With revPBE, we obtain for CuZr (space group Pm-3m, #221) (-1% uniaxial deformation along [110]) a DOS near E_F (about ±0.2 eV) of 1.392 states/eV per atom and a ⟨v_F⟩ of 2.942 10⁵ m/s. With optB88-vdW, we obtain for ordered NiSi0.25Ge0.75 (space group Cm, #8) (under uniaxial strain of -2.4% in the [100] direction, other dimensions fixed) a DOS near E_F (about ±0.2 eV) of 0.365 states/eV per atom. Calculations on AgBiO3 (space group R-3, #148) with DFT-LDA yield a DOS near E_F (about ±0.2 eV) of 0.713 states/eV per atom. Calculations on Pd3Sn (space group Pmmn, #59) (same cell size and shape as Ag3Sn) with DFT-LDA yield a DOS near E_F (about ±0.2 eV) of 0.447 states/eV per atom. With DFT (PBE), we obtain for CSi3 (space group P3m1, #156) (-2.4% uniaxial deformation along [0001]) a DOS near E_F (about ±0.2 eV) of 0.189 states/eV per atom, a ⟨v_F⟩ of 4.397 10⁵ m/s and a uniaxial stress σ (positive in tension) of -6.803 GPa. With LAK, we obtain for RuNiSi4 (space group R-3m) (at 2.5 GPa) a DOS near E_F (about ±0.2 eV) of 0.300 states/eV per atom. With DFT-LDA, we obtain for MoReS4 (space group Pm, #6) (-1% uniaxial deformation along [100]) a DOS near E_F (about ±0.2 eV) of 0.510 states/eV per atom. Calculations on Pt6TiSi2 (space group P-6, #174) with rSCAN yield a DOS near E_F (about ±0.2 eV) of 0.212 states/eV per atom. Calculations on ordered GaP0.2Sb0.8 (space group P4/mmm, #123) (at p = 3 GPa) with DFT-LDA (remark: doubtful) yield a DOS near E_F (about ±0.2 eV) of 0.434 states/eV per atom. Calculations on NiAs-type NiSe with rev-vdW-DF2 yield a DOS near E_F (about ±0.2 eV) of 0.647 states/eV per atom. With DFT-LDA, we obtain for AlB2-type YB2 (space group P6/mmm) (-1% uniaxial strain along [11-20]) a DOS near E_F (about ±0.2 eV) of 0.333 states/eV per atom and a ⟨v_F⟩ of 5.999 10⁵ m/s. Calculations on NbSnSe2Te2 (space group P2/m) (-4.5% biaxial strain in the (001) plane, other dimensions held) with PBE+D3(BJ) yield a DOS near E_F (about ±0.2 eV) of 0.398 states/eV per atom, a strain energy of 38.85 meV per atom and a mean biaxial stress (tension positive) of -5.980 GPa. Calculations on NiCu4Al2 (space group R3m, #160) (biaxially strained by +2.25% in the (0001) plane, cell otherwise fixed) with DFT (PBE) yield a DOS near E_F (about ±0.2 eV) of 0.397 states/eV per atom, a strain energy of 10.17 meV per atom and a mean biaxial stress (tension positive) of 5.561 GPa. With PW91, we obtain for ordered HgS0.5Se0.5 (space group R-3m, #166) a DOS near E_F (about ±0.2 eV) of 0.487 states/eV per atom and a ⟨v_F⟩ of 5.427 10⁵ m/s. Calculations on GaN (space group P-6m2, #187) with DFT (PBEsol) yield a DOS near E_F (about ±0.2 eV) of 0.264 states/eV per atom, a ⟨v_F⟩ of 5.011 10⁵ m/s and an E − E_WZ of 919.1 meV per atom. With DFT (PBE), we obtain for RhCuAl4 (space group P4/mmm, #123) (at p = 6 GPa) a DOS near E_F (about ±0.2 eV) of 0.445 states/eV per atom. With DFT (PBE), we obtain for In2BAs3 (space group P3m1, #156) (-0.5% uniaxial deformation along [0001]) a DOS near E_F (about ±0.2 eV) of 0.066 states/eV per atom. Calculations on MoAg (space group Cmmm, #65) (shear strain of +2.25% between the [010] and [100] directions) with AM05 yield a DOS near E_F (about ±0.2 eV) of 0.676 states/eV per atom, a ⟨v_F⟩ of 5.626 10⁵ m/s, a strain energy of 3.442 meV per atom and a shear stress σ_s of 3.151 GPa. Calculations on CoNiAl2 (space group Pmc21, #26) with DFT (r2SCAN) yield a DOS near E_F (about ±0.2 eV) of 0.622 states/eV per atom. With DFT (PBEsol), we obtain for AgCuSn (space group I4mm, #107) a DOS near E_F (about ±0.2 eV) of 0.283 states/eV per atom and a ⟨v_F⟩ of 10.51 10⁵ m/s. With DFT (PBEsol), we obtain for PtNi2Fe3 (space group P3m1) a DOS near E_F (about ±0.2 eV) of 0.831 states/eV per atom, a spin polarization near the Fermi level of -58.23 % and a maximum local spin moment of 2.786 Bohr magnetons. With PBE+D3(BJ), we obtain for La3AlC (space group Pm-3m) (+3% biaxial strain in the (001) plane) a DOS near E_F (about ±0.2 eV) of 0.717 states/eV per atom, a strain energy of 17.81 meV per atom and a mean biaxial stress (tension positive) of 3.320 GPa. With SCAN, we obtain for TlGaSeTe (space group P4mm, #99) a DOS near E_F (about ±0.2 eV) of 0.353 states/eV per atom and a ⟨v_F⟩ of 7.217 10⁵ m/s. Calculations on MnS (space group P63/mmc, #194) with DFT-LDA (remark: doubtful) yield a DOS near E_F (about ±0.2 eV) of 0.046 states/eV per atom. With revTPSS, we obtain for AgNS2 (space group Imm2, #44) (at p = 8 GPa) a DOS near E_F (about ±0.2 eV) of 0.448 states/eV per atom and a ⟨v_F⟩ of 4.692 10⁵ m/s. With DFT (PBE), we obtain for α-Co (space group P63/mmc, #194) (under uniaxial strain of +2% in the [0001] direction, other dimensions fixed) a DOS near E_F (about ±0.2 eV) of 0.861 states/eV per atom, a ⟨v_F⟩ of 3.753 10⁵ m/s, a spin polarization near the Fermi level of -66.46 % and a maximum local spin moment of 1.693 Bohr magnetons. In experiments on unstrained Co (P63/mmc), the ordered moment is 1.71 μB (powder, for Co). With DFT (r2SCAN), we obtain for Si3CGe2 (space group Imm2, #44) a DOS near E_F (about ±0.2 eV) of 0.068 states/eV per atom. Calculations on Nb2Cr2CN (space group P4mm, #99) (-0.75% equibiaxial strain in (001)) with DFT (PBEsol) yield a DOS near E_F (about ±0.2 eV) of 0.398 states/eV per atom, a strain energy of 2.680 meV per atom and a mean biaxial stress (tension positive) of -5.263 GPa. Calculations on Fe2Co2N (space group P4/mmm, #123) (+0.8% equibiaxial strain in (001)) with DFT (PBE) yield a DOS near E_F (about ±0.2 eV) of 0.900 states/eV per atom, a spin polarization near the Fermi level of -56.49 %, a maximum local spin moment of 2.257 Bohr magnetons, a strain energy of 1.555 meV per atom and a mean biaxial stress (tension positive) of 2.954 GPa. With DFT (PBE), we obtain for MoPt2Ni2Si4 (space group P3m1, #156) a DOS near E_F (about ±0.2 eV) of 0.675 states/eV per atom. With DFT (PBE), we obtain for B2 CoFe a DOS near E_F (about ±0.2 eV) of 0.580 states/eV per atom, a ⟨v_F⟩ of 4.524 10⁵ m/s, a spin polarization near the Fermi level of -48.16 % and a maximum local spin moment of 2.715 Bohr magnetons. In experiments on it, the ordered moment is 3 μB (CuZn type, for Fe, ordered state). Calculations on Mn2AuAl (space group Pmmm, #47) (biaxially strained by +1.5% in the (001) plane, cell otherwise fixed) with DFT (r2SCAN) yield a DOS near E_F (about ±0.2 eV) of 0.609 states/eV per atom, a ⟨v_F⟩ of 4.063 10⁵ m/s, a spin polarization near the Fermi level of -45.47 % and a maximum local spin moment of 3.643 Bohr magnetons.